Simulation summary

cubic RuP$_{3}$ (Im$\bar{3}$, no. 204) by GGA-PBE => total magnetic moment per atom 0.0 μ_B/atom
tetragonal RuMo$_{4}$TiAs$_{4}$ (P4/m, no. 83) by r²SCAN => total magnetic moment per atom 0.3 μ_B/atom
monoclinic LiBC$_{2}$ (C2/m, no. 12) by r²SCAN => total magnetic moment per atom 0.0 μ_B/atom
tetragonal Ni$_{2}$KAs$_{2}$ (I4/mmm, no. 139) by r²SCAN => total magnetic moment per atom 0.0 μ_B/atom
hexagonal Pb$_{6}$GdLi (P6$_{3}$/mmc, no. 194) by r²SCAN (remark: the magnetic order is undecided) => total magnetic moment per atom 0.9 μ_B/atom
NaFe5O8 (R-3m) by r2SCAN+U => total magnetic moment per atom 0.4 μ_B/atom
orthorhombic FeCuO$_{2}$ (Pna2$_{1}$, no. 33) by r²SCAN => total magnetic moment per atom 0.0 μ_B/atom [experiment: FeCuO2 (delafossite, rhombohedral, R-3m): saturation moment per atom = 1.25 μB (powder, in a saturating field, 8 K, pulsed-field magnetization)]
hexagonal AlMnB$_{4}$ (P6/mmm, no. 191) by r²SCAN => total magnetic moment per atom 0.0 μ_B/atom
triclinic Tl$_{3}$PS$_{4}$ (P$\bar{1}$, no. 2) by r2SCAN+rVV10 => total magnetic moment per atom 0.0 μ_B/atom
LiLu (Pm-3m) by r²SCAN => total magnetic moment per atom 0.0 μ_B/atom
Sc3Ni20B6 (Fm-3m) by r²SCAN => total magnetic moment per atom 0.0 μ_B/atom
Tl3InCl6 (P21/c) by r2SCAN+rVV10 => total magnetic moment per atom 0.0 μ_B/atom
cubic K$_{2}$CsAs (Fm$\bar{3}$m, no. 225) by r²SCAN => total magnetic moment per atom 0.0 μ_B/atom
Ag3VSe4 (P-43m) by GGA-PBE => total magnetic moment per atom 0.0 μ_B/atom
BaSi2As2 (P42mc) by r2SCAN+rVV10 => total magnetic moment per atom 0.0 μ_B/atom
cubic ZnSeS (P2$_{1}$3, no. 198) by HSEsol => total magnetic moment per atom 0.0 μ_B/atom
orthorhombic IrW$_{2}$B$_{2}$ (Fddd, no. 70) by r²SCAN => total magnetic moment per atom 0.0 μ_B/atom
hexagonal CoFe$_{3}$Y$_{2}$ (P6$_{3}$/mmc, no. 194) by GGA-PBE => total magnetic moment per atom 1.1 μ_B/atom
hexagonal WCl$_{3}$ (P6$_{3}$/mcm, no. 193) by r2SCAN+U => total magnetic moment per atom 0.0 μ_B/atom
cubic TcCdCs$_{2}$Br$_{6}$ (Fm$\bar{3}$m, no. 225) by r²SCAN => total magnetic moment per atom 0.0 μ_B/atom
orthorhombic Cr$_{6}$ScGe$_{6}$ (Amm2, no. 38) by r²SCAN => total magnetic moment per atom 0.0 μ_B/atom
tetragonal Ir$_{2}$LaAs$_{2}$ (P4/nmm, no. 129) by r²SCAN => total magnetic moment per atom 0.0 μ_B/atom
Na2Hg2O3 (Imm2) by r²SCAN => total magnetic moment per atom 0.0 μ_B/atom
cubic In$_{5}$LiS$_{4}$ (F$\bar{4}$3m, no. 216) by GGA-PBE => total magnetic moment per atom 0.0 μ_B/atom